{"compound": "SnGe3O4", "space_group": "Pm", "method": "HSE03", "computed band gap [eV]": 1.44}
{"compound": "TiZrHf2N4", "space_group": "Cmmm, orthorhombic", "system": "+3.6% shear strain between [001] and [010]", "method": "DFT (PBEsol)", "mean distance to the nearest neighbour [Å]": 2.197, "shortest distance from Hf to its first shell of neighbours [Å]": 2.221, "longest distance from Hf to its first shell of neighbours [Å]": 2.227}
{"compound": "In6Ga2Te7S", "space_group": "Amm2", "system": "+2% uniaxial strain along [100], other dimensions held", "method": "DFT (PBEsol)", "energy relative to the unstrained cell [meV/atom]": 2.524, "uniaxial stress, positive in tension [GPa]": 1.352}
{"compound": "scheelite strontium tungstate", "system": "at 10 GPa", "method": "DFT (PBEsol)", "lattice constant a [Å]": 5.253, "lattice constant c [Å]": 11.25, "density [g/cm³]": 7.181, "mean distance to the nearest neighbour [Å]": 1.891, "shortest distance from O to its first shell of neighbours [Å]": 1.779, "longest distance from O to its first shell of neighbours [Å]": 1.779, "experiment": "SrWO4 (scheelite type, I41/a) at ambient pressure: a = 5.4, c = 11.91 Å; SrWO4 (scheelite, I41/a) at ambient pressure: density 6.35 g/cm³ (calculated from X-ray cell)"}
{"compound": "Mo4SSeTe6", "space_group": "Pm, monoclinic", "system": "+0.75% uniaxial strain along [010]", "method": "r2SCAN meta-GGA", "hole mass (harmonic mean over directions) [m_e]": 1.663}
{"compound": "Cd2Zn3SeTe4", "space_group": "R3m", "method": "DFT-LDA", "computed band gap [eV]": 0.47}
{"compound": "ordered W0.5Mo0.5O3", "space_group": "Imma, orthorhombic", "system": "+1% biaxial strain in the (100) plane", "method": "PBE0@PBE", "computed band gap [eV]": 2.37}
{"compound": "Nb3VC2N2", "space_group": "R3m", "method": "PET-OMAD-S (machine-learned potential)", "remark": "without LO-TO splitting", "top optical phonon [cm⁻¹]": 655}
{"compound": "hcp Cu", "space_group": "P63/mmc", "system": "+1% uniaxial strain along [11-20]", "method": "EAM (force field)", "energy relative to the unstrained cell [meV/atom]": 0.429, "uniaxial stress, positive in tension [GPa]": 1.135}
{"compound": "AgNaClBr", "space_group": "R3m, rhombohedral", "system": "+3% biaxial strain in the (0001) plane", "method": "DFT (PBE)", "volume [Å³ per atom]": 25.0}
{"compound": "AlB5N3As3", "space_group": "Cm, monoclinic", "method": "rSCAN", "remark": "doubtful: it includes the strain energy of another functional's geometry", "energy of formation [eV per atom]": -0.19}
{"compound": "ZnPb3O4", "space_group": "I4mm", "method": "MACE-MPA-0+D3(BJ) (machine-learned potential)", "elastic constant C11 [GPa]": 141.7, "elastic constant C12 [GPa]": 18.38, "elastic constant C13 [GPa]": 24.80, "elastic constant C33 [GPa]": 30.29, "elastic constant C44 [GPa]": 14.61}
{"compound": "pyrite-type zinc disulfide", "method": "DFT (PBE)", "volume [Å³ per atom]": 18.0}
{"compound": "manganese telluride", "system": "two-dimensional crystal", "method": "HSE03", "remark": "not the ground state", "net moment [μB per atom]": 2.11}
{"compound": "ordered Si0.5Ge0.5", "space_group": "P-3m1, trigonal", "system": "+3% biaxial strain in the (0001) plane", "method": "GFN1-xTB (tight binding)", "remark": "without LO-TO splitting", "top optical phonon [cm⁻¹]": 378, "experiment": "Si0.5Ge0.5 (diamond-type random alloy, Fd-3m): highest zone-centre phonon 490 cm⁻¹ (film, 300 K, Raman scattering)"}
{"compound": "β-quartz silica", "system": "+0.75% shear strain between [1-100] and [11-20]", "method": "DFT (PBEsol)", "mean distance to the nearest neighbour [Å]": 1.612, "shortest distance from Si to its first shell of neighbours [Å]": 1.612, "longest distance from Si to its first shell of neighbours [Å]": 1.613}